DFT results

When NiZn (P4/mmm) is measured, the volume is 12.19 Å³/atom (diffraction). We ran DFT-PBE on L10 NiZn (space group P4/mmm) and found that its volume is 12.1 Å³ per atom.
Measurements on CrSe (P63/mmc) find a volume of 17.69 Å³/atom (diffraction). We ran DFT-PBEsol on wurtzite CrSe and found that its volume is 23.3 Å³ per atom.
When unstrained Na2S (Fm-3m) is measured, the volume is 23.39 Å³/atom (diffraction). When antifluorite Na2S (biaxial ε_∥ = +0.5%, (001) plane) is calculated with DFT-PBE, the volume is 23.7 Å³ per atom.
When B6O (R-3m) is measured, the volume is 7.34 Å³/atom (diffraction). We ran DFT-r2SCAN on B6O (space group R-3m) and found that its volume is 7.3 Å³ per atom.
When SrCaZr2O6 (space group P4/mmm) is calculated with rigid-ion Morse (force field), the volume is 14.2 Å³ per atom.
When Mn2Co2N (space group Cmmm) (+1.5% axial strain in the [100] direction) is calculated with PET-OMat-S (machine-learned potential), the volume is 10.2 Å³ per atom.
When GeSi5N8 (space group Pm) (biaxial ε_∥ = -2.25%, (100) plane) is calculated with GFN1-xTB (tight binding), the volume is 11.3 Å³ per atom.
Experiment gives unstrained NiSi (Pnma) a volume of 12.09 Å³/atom (diffraction). We ran DFT (LDA) on orthorhombic NiSi (space group Pnma) (biaxial ε_∥ = -0.8%, (001) plane) and found that its volume is 11.4 Å³ per atom.
We ran PBE+U on V4Bi2O9 (space group Pbam) and found that its volume is 14.5 Å³ per atom.
When HfGe3O8 (space group P2/m) is calculated with SevenNet-l3i5 (machine-learned potential), the volume is 10.5 Å³ per atom.
In the lab, Gd2O3 (Ia-3) shows a volume of 15.70 Å³/atom (diffraction). When hexagonal Gd2O3 (space group P-3m1) is calculated with DFT-r2SCAN, the volume is 14.2 Å³ per atom.
We ran MACE-MPA-0 (machine-learned potential) on Cu6PtGa (space group P4/mmm) (-3% biaxial strain in the (110) plane) and found that its volume is 12.5 Å³ per atom.